At the PBEsol level, hexagonal PtZn2Ge [P63/mmc] shows a DOS near EF (about ±0.2 eV) of 0.171 states/eV per atom.

At the rSCAN level, rhombohedral V3Cr3Sb2 [R32] (external pressure of 20 GPa) shows a DOS near EF (about ±0.2 eV) of 0.686 states/eV per atom.

At the PBEsol level, monoclinic TiNb2TaC4 [P2/m] (+1.2% [100]/[010] shear strain) shows a DOS near EF (about ±0.2 eV) of 0.333 states/eV per atom, an E(ε) − E(0) of 1.019 meV/atom and a σ_shear of 2.593 GPa.

According to HSE06, hexagonal Zr2Te [P63/mmc] has a DOS near EF (about ±0.2 eV) of 0.342 states/eV per atom, a polycrystalline shear modulus in the Voigt-Reuss-Hill approximation of 59.50 GPa, a Hill-averaged Young's modulus of 149.4 GPa, a C11 of 149.2 GPa, a C12 of 60.90 GPa and a C13 of 72.59 GPa.

According to HSE06, Co5Ni [Cmmm] has a DOS near EF (about ±0.2 eV) of 0.333 states/eV per atom, a spin polarization ratio near the Fermi energy of -45.79 % and a max. atomic spin moment ms of 2.064 μ_B.

According to PBEsol, Hf4Mn [I4/m] (on the lattice of Ta4Mn) has a DOS near EF (about ±0.2 eV) of 0.918 states/eV per atom, a polycrystalline shear modulus in the Voigt-Reuss-Hill approximation of 72.38 GPa, a Hill-averaged Young's modulus of 194.6 GPa, a C11 of 308.0 GPa, a C12 of 163.3 GPa and a C13 of 150.9 GPa.

At the PBEsol level, tetragonal Ca2CuO2Cl2 [I4/mmm] shows a DOS near EF (about ±0.2 eV) of 0.125 states/eV per atom.

According to AM05, L12-ordered CoPt3 has a DOS near EF (about ±0.2 eV) of 1.338 states/eV per atom, a ⟨vF⟩ of 3.195 10⁵ m/s, a spin polarization ratio near the Fermi energy of -44.52 %, a polycrystalline shear modulus in the Voigt-Reuss-Hill approximation of 109.0 GPa, a Hill-averaged Young's modulus of 288.1 GPa and a C11 of 373.4 GPa. As measured, it has a C11 of 297 GPa (L12 ordered (Cu3Au type), single crystal, 300 K, inelastic neutron scattering).